Crystal; Symmetry; Case; Functional; Remark; Result; experimental value
Co4HfZrSi4; Cmmm, no. 65; -; LDA; -; electronic density of states near the Fermi level (within about 0.4 eV) 0.564 states/eV per atom; -
B1 indium nitride; -; (001) facet, film thickness 11.6 Å; r²SCAN; -; WF 4.32 eV; -
K2Ag8Te3Se3; Pmm2, no. 25; lanthanum replacing potassium (La_K) (19-fold site), 1 out of 4; PET-OMAD-S (machine-learned potential); -; substitutional energy -2.24 eV; -
NiTe2; C2/m; Cr substituting for Ni, under -0.75% of biaxial strain in the (10-10) plane, 1 in 8; rev-vdW-DF2; -; "electronic density of states near the Fermi level (within about 0.4 eV) 0.517 states/eV per atom; DOS spin polarization near E_F -0.42 %; M_tot per cell 2.756 μB; maximum local spin moment 2.700 μB"; -
LiHS (lithium hydrosulfide); Pmc21, no. 26; neutral missing sulfur atom (v_S) (site 2 of 2), 24 atoms/cell; r²SCAN; -; "mean radial displacement of the defect's first coordination shell (positive outward) -1.472 Å; maximum atomic displacement in the host lattice 1.472 Å"; -
CdZnSSe; Pmc21, no. 26; (010) facet, film thickness 7.0 Å; PET-MAD-S 1.6+D3(BJ) (machine-learned potential); -; specific surface energy 0.54 J/m²; -
GeSi2C2Sn; P3m1, no. 156; (11-20) facet, film thickness 3.5 Å; PBE; -; "nearest-neighbor distance averaged over all atoms 1.932 Å; z_max − z_min of the slab's atomic positions 3.182 Å; closest atom–atom distance 1.777 Å"; -
Cs5AgSe3; P-62m, no. 189; -; HSE06+D3(BJ); -; computed band gap E_g 1.66 eV; -
AgGaNBr; R3m, no. 160; (11-20) facet, film thickness 10.0 Å; PBEsol; -; specific surface energy 0.31 J/m²; -
TiGeSi; Imm2, no. 44; (010) facet, film thickness 3.5 Å; LDA; doubtful: it includes the strain energy of another functional's geometry; specific surface energy 1.58 J/m²; -
NaInSe2; R-3m, no. 166; -; PBEsol; -; "unit-cell edge length a 3.972 Å; c-axis length 20.90 Å"; a = 3.972, c = 20.89 Å (powder, X-ray diffraction)
CsCl-type AuMg; -; (110) facet, film thickness 18.4 Å; PBE+D3(BJ); -; electronic density of states near the Fermi level (within about 0.2 eV) 0.313 states/eV per atom; -
Si (silicon); I-43m, no. 217; substitutional phosphorus (P_Si) (site 2 of 4), 4.35% P doping; PBE; -; "unit-cell edge length a 10.09 Å; average distance from the dopant site to its 4 nearest neighbors 2.351 Å; volume change per atom -0.881 %"; -
KRbMg4As2S2; C222, no. 21; -; PBE; -; avg. distance from K to its 4 NNs 3.257 Å; -
Li3SbSe3; R-3, no. 148; -; LAK; -; electron effective mass m* 0.67 mₑ; -
Ti3CoPt2GeSi2; Amm2, no. 38; -; LDA; doubtful: it includes the strain energy of another functional's geometry; E_mix (ref. Ti3Co3GeSi2 and Ti3Pt3GeSi2, both P31m) -0.571 meV atom⁻¹; -
GeSi2O6; C222, no. 21; -; WC; -; computed band gap E_g 4.62 eV; -
WS2 (tungsten disulfide); P63/mmc, no. 194; two-dimensional structure, 1-layer; r²SCAN; doubtful: it includes the strain energy of another functional's geometry; formation enthalpy -0.93 eV atom⁻¹; -
2H-TaS2; P63/mmc; sheet, 1 layer; r²SCAN; -; WF 6.04 eV; TaS2 (P63/mmc): work function 5.6 eV
Cs3KPt2C4; P3m1; -; r²SCAN; -; electron effective mass m* 0.38 mₑ; -
Ru2Ni2Cu; C2/m; (001) surface, 16.1 Å film; PBE; -; WF 5.05 eV; -
NaLiNb2O6; R3, no. 146; -; PBE+D3(BJ); doubtful: it includes the strain energy of another functional's geometry; E_mix (ref. LiNbO3 and NaNbO3, both R3c) 18.33 meV atom⁻¹; -
Bi2Sb2Se3Te3; C2/m, no. 12; two-dimensional structure, 2-layer stack; PBE+D3(BJ); -; "nearest-neighbor distance averaged over all atoms 2.901 Å; thickness between the outermost atoms 17.01 Å; mean interlayer d-spacing 9.752 Å"; -
SnZnSe2; R3m, no. 160; two-dimensional structure, 4-layer stack; PBE+D3(BJ); doubtful; WF 4.01 eV; -
ZrSeF2; P4/mmm, no. 123; neutral selenium self-interstitial (Se_i), pure-element reservoirs, 32-atom supercell; MACE-MPA-0 (machine-learned potential); -; E_f 0.30 eV; -
Ge3Si; C2/m, no. 12; neutral antisite silicon on the germanium sublattice (Si_Ge) (site 2 of 2), +0.8% biaxial strain in the (100) plane (cubic {111}), 32-atom supercell; PBEsol; -; "mean radial displacement of the defect's first coordination shell (positive outward) -0.039 Å; maximum atomic displacement in the host lattice 0.042 Å"; -
W2CoNi; Pmmm, no. 47; -; PET-OMat-S (machine-learned potential); -; formation enthalpy 0.06 eV atom⁻¹; -
2H-tungsten diselenide; P63/mmc, no. 194; ε_biaxial = -0.5%, strain plane (0001); LDA; -; "computed maximum bandgap in the neighbourhood of the Fermi energy 0.838 eV; computed E_LUMO − E_HOMO 0.838 eV"; unstrained WSe2 (P63/mmc): band gap 1.25 eV (an indirect gap, at an unstated temperature)
C54 TiSi2; Fddd; (001) surface, 6.4 Å film; PBE; -; WF 3.78 eV; TiSi2 (Fddd): work function 3.95 eV
TiNbO4; I-4m2, no. 119; (100) facet, film thickness 3.9 Å; WC; -; net magnetic moment μ 0.00 μB per atom; -
TiMoS3Se; P3m1, no. 156; neutral antisite molybdenum on the selenium sublattice (Mo_Se) (next to 3 Mo), 36 atoms/cell; rev-vdW-DF2; -; "mean radial displacement of the defect's first coordination shell (positive outward) -0.234 Å; maximum atomic displacement in the host lattice 0.325 Å"; -
Rh; Fm-3m; (001) surface, 9.6 Å film; PW91; -; WF 5.12 eV; Rh (Fm-3m): work function 4.98 eV (thermionic)